Calculated properties

Calculations on trigonal ordered Bi2Se0.75S0.25 [P3m1, No. 156] with r2SCAN+D3(BJ) yield a volume of 30.5 Å³/atom.

With DFT (PBE), we obtain for SnSiC2 [P63mc] (-2.4% biaxial strain in the (0001) plane, other dimensions held) a calculated smallest direct gap of 2.069 eV.

With MACE-MPA-0 (machine-learned potential), we obtain for monoclinic Zr2N2O [Pm, No. 6] a volume of 11.6 Å³/atom.

With DFT-LDA, we obtain for rhombohedral ordered AlTe0.5Se0.5 [R3m, No. 160] a volume of 27.1 Å³/atom.

With DFT (PBEsol), we obtain for monoclinic AgZn2GaO4 [P2/m, No. 10] (uniaxially strained by +1.2% along [001]) a mean electron mass of 0.40 m_e.

In experiments on Ge0.25Si0.75 (diamond-type random alloy, Fd-3m), the highest zone-centre phonon is 502 cm⁻¹ (film, 300 K, Raman scattering). With Tersoff (force field), we obtain for monoclinic ordered Ge0.25Si0.75 [P2/m, No. 10] (-0.8% (100) biaxial strain) (remark: without LO-TO splitting) a top optical phonon of 529 cm-1.

With MACE-MPA-0 (machine-learned potential), we obtain for tetragonal Y2AgO4 [I4/mmm, No. 139] a volume of 13.7 Å³/atom.

With DFT-LDA, we obtain for orthorhombic PbZnSeTe [Fmmm, No. 69] (remark: doubtful: it includes the strain energy of another functional's geometry) an energy of formation of -0.02 eV/atom.

Calculations on monoclinic ordered Ga0.75Al0.25As [Cm, No. 8] with GFN1-xTB (tight binding) yield a volume of 23.4 Å³/atom.

With r2SCAN meta-GGA, we obtain for 2H-silicon carbide (+1.5% biaxial strain in (0001), no Poisson relaxation) a lowest optical phonon at the zone centre (negative if imaginary) of 270.0 cm⁻¹.

With r2SCAN+rVV10, we obtain for tetragonal Ti2CS2 [I4/mmm, No. 139] a density of 3.222 g/cm³, a mean distance to the nearest neighbour of 2.231 Å, a lattice constant a of 4.050 Å, a lattice constant c of 10.80 Å and a mean distance from the Ti site to its 2 nearest neighbours of 2.025 Å.

Calculations on monoclinic RuCo2NiSi8 [Cm, No. 8] (pressure: 4 GPa) with optB88-vdW yield a volume of 13.3 Å³/atom.

With DFT-LDA, we obtain for tetragonal cesium lead fluoride [I4/mcm, No. 140] (remark: doubtful: it includes the strain energy of another functional's geometry) an energy of formation of -2.65 eV/atom.

Calculations on orthorhombic CeAu4Si2 [Cmmm, No. 65] (+1.5% (100) biaxial strain) with DFT (PBE) yield a volume of 19.4 Å³/atom.

Calculations on a sheet of HfSn2S5Se (+1.5% biaxial strain in its plane) with SCAN (remark: doubtful) yield an ionization energy of 6.78 eV.

With rSCAN, we obtain for Ti3CN2 [Cmmm] (remark: doubtful: it includes the strain energy of another functional's geometry) an energy of formation of -1.69 eV/atom.

With vdW-DF-cx, we obtain for SnSi2O6 [C222] a mean electron mass of 0.78 m_e.

With DFT (PBEsol), we obtain for orthorhombic K4CuCrS4 [I222, No. 23] (+2% (001) biaxial strain) a lattice constant a of 6.115 Å, a lattice constant b of 6.706 Å, a lattice constant c of 12.41 Å, a density of 2.611 g/cm³, a mean distance to the nearest neighbour of 2.639 Å and a shortest distance from S to its first shell of neighbours of 2.288 Å.

Calculations on ZrCl [R-3m] with PBE+D3(BJ) (remark: doubtful) yield a density of states within about 0.2 eV of the Fermi level of 0.240 states/eV per atom.

With PBE+D3(BJ), we obtain for monoclinic antimony tribromide [C2/m, No. 12] (uniaxially strained by -1.6% along [100]) a lowest optical phonon at the zone centre (negative if imaginary) of 17.20 cm⁻¹.

With DFT (PBE), we obtain for monoclinic Ti5SnAs6 [C2/m, No. 12] a volume of 18.7 Å³/atom.

With MACE-MPA-0 (machine-learned potential), we obtain for monoclinic PdNi3SiGe3 [Pm, No. 6] (uniaxially strained by +2.4% along [100]) an energy relative to the unstrained cell of 2.407 meV/atom and a uniaxial stress, positive in tension of 2.260 GPa.

Calculations on trigonal zinc silicon nitride [P3m1, No. 156] (+1.2% (0001) biaxial strain) with PET-OMat-S (machine-learned potential) yield an energy relative to the unstrained cell of 3.469 meV/atom and a mean in-plane stress, positive in tension of 4.235 GPa.

With GFN1-xTB (tight binding), we obtain for monoclinic molybdenum sulfide selenide [C2/m, No. 12] (+2% (100) biaxial strain) (remark: doubtful: it relaxed to a cell whose proportions differ from the given one's by over 8%) a volume of 19.7 Å³/atom.

Calculations on orthorhombic FePtAuNi [Pmmm, No. 47] (pressure: 8 GPa) with DFT (PBE) yield a net moment of 0.00 μB/atom.

With DFT (PBEsol), we obtain for orthorhombic Na4Au2CTe [Amm2, No. 38] (in the Na4Au2CSe lattice) a mean distance to the nearest neighbour of 2.482 Å and a mean distance from the Te site to its 6 nearest neighbours of 2.816 Å.

With HSE06@PBE, we obtain for orthorhombic ordered Sn0.5Si0.5O2 [Pmmm, No. 47] (pressure: 10 GPa) a calculated smallest direct gap of 4.218 eV.

Calculations on GaAl5As6 [Pmm2] with GLLB-SC (remark: doubtful) yield a mean electron mass of 0.35 m_e.

Calculations on monoclinic Hf5Zr2C7 [C2/m, No. 12] (-2% (100) biaxial strain) with DFT (PBEsol) yield a volume of 12.0 Å³/atom.

With PET-OMat-S (machine-learned potential), we obtain for trigonal Mg3CdZn2Se6 [P3m1, No. 156] a bulk modulus of 47 GPa.

Calculations on Si4GeSn3 [P2] with DFT-LDA yield a volume of 25.0 Å³/atom.

With DFT (PBEsol), we obtain for In2GaAlO6 [R3] (+2% biaxial strain in the (0001) plane) a lattice constant a of 5.273 Å, a lattice constant c of 13.80 Å, a density of 6.331 g/cm³, a mean distance to the nearest neighbour of 1.984 Å, a shortest distance from Ga to its first shell of neighbours of 1.977 Å and a longest distance from Ga to its first shell of neighbours of 2.095 Å.